Calculated properties

When CaInGe (P3m1, no. 156) (lattice parameters set to BaInGe values) is calculated with DFT (r2SCAN), the density of states within about 0.2 eV of the Fermi energy is 0.498 states/eV per atom, the ⟨vF⟩ is 5.142 10⁵ m/s, the isotropically averaged Drude plasma energy is 3.576 eV, the Drude plasma frequency for light polarized in the basal plane is 3.378 eV, the bare c-axis plasma frequency ωp,c is 3.944 eV and the product of resistivity and electron mean free path, averaged over directions is 22.17 10⁻¹⁶ Ω m².
When AgNiP (F-43m, no. 216) (lattice parameters set to CuNiP values) is calculated with DFT (PBEsol), the density of states within about 0.2 eV of the Fermi energy is 0.508 states/eV per atom, the ⟨vF⟩ is 7.248 10⁵ m/s, the max. atomic spin moment ms is 0.000 Bohr magnetons, the isotropically averaged Drude plasma energy is 7.712 eV and the product of resistivity and electron mean free path, averaged over directions is 6.219 10⁻¹⁶ Ω m².
We ran PBEsol+SOC on NiRu3 (C2/m) and found that its density of states within about 0.2 eV of the Fermi energy is 1.187 states/eV per atom.
When palladium (Pd) (Fm-3m, no. 225) is calculated with DFT (LDA), the density of states within about 0.2 eV of the Fermi energy is 2.131 states/eV per atom, the ⟨vF⟩ is 3.081 10⁵ m/s, the GH is 56.38 GPa, the E_Hill is 156.1 GPa, the elastic tensor component C11 is 271.4 GPa and the elastic tensor component C12 is 203.1 GPa. Measurements on it find a shear modulus of 43 GPa (polycrystal), a Young's modulus of 121 GPa (isotropic mean value), a C11 of 234.1 GPa (0 K, low-temperature limit) and a C12 of 177.1 GPa (single crystal, 293 K, ultrasonic).
We ran PBEsol+SOC on CoPt3 (C2/m, no. 12) ((001) plane strained biaxially by +1.2%) and found that its density of states within about 0.2 eV of the Fermi energy is 1.245 states/eV per atom, its max. atomic spin moment ms is 1.995 Bohr magnetons and its magnitude of the largest atomic orbital magnetic moment is 0.067 Bohr magnetons. Experimentally, unstrained CoPt3 (L1_2 ordered, Pm-3m) has an ordered moment of 1.64 μB (for Co, bulk, chemically ordered, polarized neutron scattering).
When Ba2TaSnO6 (P4/mmm) (at 12 GPa) is calculated with DFT (PBEsol), the density of states within about 0.2 eV of the Fermi energy is 0.287 states/eV per atom.
We ran WC on Sn4CO (P2/m, no. 10) and found that its density of states within about 0.2 eV of the Fermi energy is 0.307 states/eV per atom.
When Ta3V3N4 (P4mm, no. 99) is calculated with hybrid DFT (HSE06), the density of states within about 0.2 eV of the Fermi energy is 0.285 states/eV per atom.
When InBSb2 (P-4m2, no. 115) (under uniaxial strain of +0.8% in the [001] direction) is calculated with TM, the density of states within about 0.2 eV of the Fermi energy is 0.136 states/eV per atom, the E_strained − E_unstrained is 0.402 meV/atom and the longitudinal stress in uniaxial tension (+) or compression (−) is 0.581 GPa.
We ran vdW-DF2 on AlB2-type CrB2 (P6/mmm) (+2.25% biaxial strain in the (11-20) plane, other dimensions held) and found that its density of states within about 0.2 eV of the Fermi energy is 0.614 states/eV per atom, its ⟨vF⟩ is 2.890 10⁵ m/s, its spin polarisation near the Fermi level is 56.07 % and its max. atomic spin moment ms is 1.864 Bohr magnetons. Measurements on CrB2 (P6/mmm) find an ordered moment of 0.5 μB (for Cr, in a cycloidal order, by neutron scattering, on a very thin sample).
We ran vdW-DF-cx on NiSe2 (P-3m1) (+1.2% biaxial strain in the (0001) plane) and found that its density of states within about 0.2 eV of the Fermi energy is 0.505 states/eV per atom, its ⟨vF⟩ is 4.939 10⁵ m/s, its E_strained − E_unstrained is 2.835 meV/atom and its mean biaxial stress (tension positive) is 2.030 GPa.
When WAs (P4/nmm) is calculated with r²SCAN-L, the density of states within about 0.2 eV of the Fermi energy is 0.501 states/eV per atom and the ⟨vF⟩ is 5.757 10⁵ m/s.
We ran hybrid DFT (HSE06) on Mg6ZnGa (Pm-3) and found that its density of states within about 0.2 eV of the Fermi energy is 0.275 states/eV per atom.
When LuLaC2 (R-3m, no. 166) (lattice parameters set to LuLaO2 values) is calculated with r²SCAN+rVV10, the density of states within about 0.2 eV of the Fermi energy is 1.230 states/eV per atom.
We ran vdW-DF-cx on NbV2C2 (R-3m, no. 166) and found that its density of states within about 0.2 eV of the Fermi energy is 0.515 states/eV per atom.
We ran mBEEF on CaZrPt2Al (I-4m2, no. 119) and found that its density of states within about 0.2 eV of the Fermi energy is 0.724 states/eV per atom.
We ran DFT (PBEsol) on Sc3TaO (Pm-3m, no. 221) and found that its density of states within about 0.2 eV of the Fermi energy is 1.226 states/eV per atom, its GH is 57.95 GPa, its E_Hill is 149.1 GPa, its elastic tensor component C11 is 170.2 GPa, its elastic tensor component C12 is 89.73 GPa and its elastic tensor component C44 is 74.00 GPa.
When ZrCu2In (Fm-3m, no. 225) (under 8 GPa pressure) is calculated with DFT (PBEsol), the density of states within about 0.2 eV of the Fermi energy is 0.312 states/eV per atom, the ⟨vF⟩ is 7.139 10⁵ m/s, the GH is 66.92 GPa, the E_Hill is 177.3 GPa, the elastic tensor component C11 is 221.3 GPa and the elastic tensor component C12 is 142.1 GPa.
When half-Heusler ErPtSb is calculated with DFT (r2SCAN), the density of states within about 0.2 eV of the Fermi energy is 2.213 states/eV per atom, the ⟨vF⟩ is 0.268 10⁵ m/s, the spin polarisation near the Fermi level is -98.07 % and the max. atomic spin moment ms is 2.946 Bohr magnetons.
We ran HISS on diplatinum silicide (Pt2Si) (I4/mmm, no. 139) (+5.4% shear, axes [110] and [001]) and found that its density of states within about 0.2 eV of the Fermi energy is 0.194 states/eV per atom, its ⟨vF⟩ is 12.90 10⁵ m/s, its E_strained − E_unstrained is 10.27 meV/atom and its shearing stress (τ) is 4.053 GPa.
When Mn4ZnAl (Cmmm, no. 65) is calculated with optB88-vdW, the density of states within about 0.2 eV of the Fermi energy is 0.837 states/eV per atom.
We ran MS-PBEl on NbWSe2Te2 (P3m1, no. 156) and found that its density of states within about 0.2 eV of the Fermi energy is 0.530 states/eV per atom.
We ran rSCAN on AuSn2 (R-3m, no. 166) (+1.5% shear, axes [11-20] and [0001]) and found that its density of states within about 0.2 eV of the Fermi energy is 0.477 states/eV per atom and its ⟨vF⟩ is 9.869 10⁵ m/s.
When Ta3Pd (Pm-3n) is calculated with DFT (PBEsol), the density of states within about 0.2 eV of the Fermi energy is 1.054 states/eV per atom, the GH is 94.93 GPa, the E_Hill is 249.4 GPa, the elastic tensor component C11 is 432.7 GPa, the elastic tensor component C12 is 118.8 GPa and the elastic tensor component C44 is 66.98 GPa.
We ran DFT (LDA) on TaAu (P4/mmm, no. 123) and found that its density of states within about 0.2 eV of the Fermi energy is 0.718 states/eV per atom, its ⟨vF⟩ is 5.988 10⁵ m/s, its isotropically averaged Drude plasma energy is 6.809 eV, its Drude plasma frequency for light polarized in the basal plane is 7.516 eV, its bare c-axis plasma frequency ωp,c is 5.109 eV and its product of resistivity and electron mean free path, averaged over directions is 7.486 10⁻¹⁶ Ω m².
We ran DFT (PBEsol) on Mg2Pt (C2/c, no. 15) and found that its density of states within about 0.2 eV of the Fermi energy is 0.295 states/eV per atom, its isotropically averaged Drude plasma energy is 5.344 eV and its product of resistivity and electron mean free path, averaged over directions is 14.29 10⁻¹⁶ Ω m².
When Y3Sc3PtSi2 (P-62m, no. 189) is calculated with HSE12, the density of states within about 0.2 eV of the Fermi energy is 0.984 states/eV per atom.
When Sn2PbSi (R3m, no. 160) is calculated with hybrid DFT (HSE06), the density of states within about 0.2 eV of the Fermi energy is 0.111 states/eV per atom.
We ran DFT (PBEsol) on Ga3AsSb2 (P3m1, no. 156) (under 8 GPa pressure) and found that its density of states within about 0.2 eV of the Fermi energy is 0.026 states/eV per atom.
We ran DFT (r2SCAN) on Ir2Ni4In2BC (I4/mmm, no. 139) and found that its density of states within about 0.2 eV of the Fermi energy is 0.522 states/eV per atom.
When Ta2MoB4 (Immm, no. 71) is calculated with hybrid DFT (HSE06), the density of states within about 0.2 eV of the Fermi energy is 0.282 states/eV per atom.
We ran DFT (r2SCAN) on TiNb2Ru3 (P4/mmm, no. 123) and found that its density of states within about 0.2 eV of the Fermi energy is 0.929 states/eV per atom.